DFT results

BiSb3S4Te2, sheet
functional: r²SCAN
theoretical band gap Eg: 1.2 eV

IrCoAl2, (110) film, about 8 Å thick, with Pt for the outermost Al
functional: PBE
theoretical band gap Eg: 0.0 eV

ordered SnS₁.₇₅Se₀.₂₅ in Pm, monoclinic, 2D sheet, 2 ML
functional: HSE06
theoretical band gap Eg: 2.0 eV

Hf3C2N in Immm, (001) surface, 14.6 Å film
functional: PBE
theoretical band gap Eg: 0.0 eV

CrB-type NiB, (100) surface, 8.7 Å slab
functional: BLYP
theoretical band gap Eg: 0.0 eV
expt.: bulk NiB (Cmcm): band gap 0 eV (metallic, no gap)

sodium strontium bismuth oxide NaSr₃BiO₆ in R3̄c, rhombohedral
functional: B3LYP
theoretical band gap Eg: 3.6 eV

ordered InP₀.₅As₀.₅ in Cm, monoclinic
functional: B3LYP
theoretical band gap Eg: 1.0 eV

α-quartz SiO₂
functional: GW (G₀W₀@PBE)
theoretical band gap Eg: 8.8 eV
expt.: band gap 9.0 eV (quartz, approximate)

ordered AlAs₀.₅P₀.₅ in P3m1, trigonal, (112̄0) surface, 5.9 Å slab
functional: LDA
theoretical band gap Eg: 1.0 eV

TiO2-II in Pbcn, (100) surface, 4.5 Å film
functional: HSEsol
theoretical band gap Eg: 4.6 eV
expt.: TiO2 (Pbcn): band gap 3.18 eV (powder, nanostructure, valence-loss EELS and UV-VIS diffuse reflectance)

indium chloride InCl in Cmcm, orthorhombic
functional: r²SCAN
theoretical band gap Eg: 1.4 eV

L12 Fe3Ni in Pm-3m
functional: vdW-DF
theoretical band gap Eg: 0.0 eV

TaNbP2 in Pmm2
functional: LAK
theoretical band gap Eg: 0.0 eV

Mo-Fe-Pt compound MoFePt₂ in P4/mmm, tetragonal, (110) surface, 7.7 Å slab
functional: PBEsol
theoretical band gap Eg: 0.0 eV

magnesium zinc sulfide MgZn₂S₃ in Cm, monoclinic, (010) surface, 5.7 Å slab
functional: HSE06@PBE
theoretical band gap Eg: 3.8 eV

CaCu2O2 in I41/amd
functional: PBE+U
theoretical band gap Eg: 2.0 eV

Al-Cu compound AlCu in R3̄m, rhombohedral, (112̄0) surface, 6.9 Å slab
functional: PBEsol
theoretical band gap Eg: 0.0 eV
expt.: bulk AlCu (C2/m): band gap 0 eV (metallic, no gap)

LaRu3SiGe in P63/mmc
functional: r²SCAN
theoretical band gap Eg: 0.0 eV

silver copper sulfide AgCuS₂ in P2₁/c, monoclinic, (010) surface, 4.8 Å slab
functional: PBE
theoretical band gap Eg: 0.0 eV

Si₂CGe in R3m, rhombohedral, (112̄0) surface, 6.6 Å slab
functional: PBE
theoretical band gap Eg: 0.0 eV

Zn₄SnGeSi₂N₈ in P1, triclinic
functional: HSE06@PBE
theoretical band gap Eg: 3.3 eV

Bi₂SbAsSeTe₅ in Pm, monoclinic
functional: PBEsol+D3
remark: doubtful: the gap is so narrow that the bands may be crossed or inverted
theoretical band gap Eg: 0.1 eV

ordered Si₀.₅Ge₀.₅ in Pmma, orthorhombic, (001) surface, film thickness: 11.1 Å, termination: H
functional: LDA
theoretical band gap Eg: 1.0 eV
expt.: Si0.5Ge0.5 (alloy, amorphous): optical gap 1.45 eV (film, hydrogenated a-Si,Ge:H, about 50 at.% Ge, glow discharge, Tauc plot)

ordered In₀.₇₅Al₀.₂₅P in P3m1, trigonal, (112̄0) surface, 10.2 Å slab
functional: HSE06@PBE
theoretical band gap Eg: 2.2 eV
expt.: In0.75Al0.25P (alloy, P63mc): band gap 2.05 eV (nanostructure, 300 K, cathodoluminescence)

silver aluminum indium chloride Ag₂AlInCl₈ in P1̄, triclinic
functional: LDA
theoretical band gap Eg: 1.6 eV

ordered Mg₀.₂₅Zn₀.₇₅O in Cm, monoclinic
functional: PBE0@PBE
theoretical band gap Eg: 3.9 eV
expt.: Mg0.25Zn0.75O (alloy, P63mc): band gap 3.83 eV (film, optical absorption)

Ga₂NP in R3m, rhombohedral
functional: PBE
theoretical band gap Eg: 0.0 eV

HfSiO₄ in F4̄3m, cubic
functional: PBE0@PBE
theoretical band gap Eg: 7.2 eV
expt.: HfSiO4 (amorphous): band gap 6.0 eV

BiSbSeTe2 in C2/m, sheet, 2 layers
functional: PBE
theoretical band gap Eg: 0.4 eV

ordered Mg₀.₅Zn₀.₅O in P6̄m2, hexagonal, (112̄0) surface, 3.5 Å slab
functional: PBEsol
theoretical band gap Eg: 1.6 eV
expt.: Mg0.5Zn0.5O (alloy, P63mc): band gap 4.5 eV (film)

BaCa2As2 in Cmc21, (100) surface, 4.6 Å film
functional: HSE06@PBE
theoretical band gap Eg: 1.3 eV

cubic CdTe in F4̄3m, cubic, (110) surface, 4.6 Å slab
functional: PBE
theoretical band gap Eg: 2.0 eV
expt.: bulk CdTe (zincblende, F-43m): band gap 1.4 eV